Calculated properties

We ran DFT-PBEsol on NbOTe (space group Cmmm) and found that its formation energy from the elements is -1.29 eV/atom. We ran DFT-PBEsol on ordered SnSi1.5Ge0.5P4 (space group Pm) and found that its formation energy from the elements is 0.12 eV/atom. We ran DFT-PBEsol on Ag3Co (space group Imm2) and found that its formation energy from the elements is 0.33 eV/atom. We ran vdW-DF-C09 on ordered W0.25Mo0.75S2 (space group Pmm2) (remark: doubtful: it includes the strain energy of another functional's geometry) and found that its formation energy from the elements is -1.26 eV/atom. We ran DFT (LDA) on Ag3Sb (space group Pmm2) and found that its formation energy from the elements is 0.10 eV/atom. When it is measured, the formation enthalpy is 1.13 kJ/mol, or 0.002928 eV/atom (powder, EMF of galvanic cells against temperature). We ran PET-OMat-S (machine-learned potential) on FeNi6Pt (space group P4/mmm) and found that its formation energy from the elements is -0.07 eV/atom. We ran PET-OMat-S (machine-learned potential) on Mg2PdZn (space group P4/mmm) and found that its formation energy from the elements is -0.43 eV/atom. We ran vdW-DF2 on BiBr2P2V (space group P-6m2) (remark: doubtful: it includes the strain energy of another functional's geometry) and found that its formation energy from the elements is -0.45 eV/atom. When NaCl-type strontium selenide is calculated with DFT-PBEsol, the formation energy from the elements is -2.07 eV/atom. When SrSe (Fm-3m) is measured, the formation enthalpy is -385.8 kJ/mol (298 K). We ran AM05 on ordered Sn0.5Ge2.5Pb2 (space group I-4) and found that its formation energy from the elements is 0.21 eV/atom. We ran DFT-PBEsol on PdS6Ta2 (space group C2/m) (remark: doubtful: it includes the strain energy of another functional's geometry) and found that its formation energy from the elements is -0.91 eV/atom. We ran DFT-PBEsol on In4GaNSb4 (space group Cm) and found that its formation energy from the elements is 0.03 eV/atom.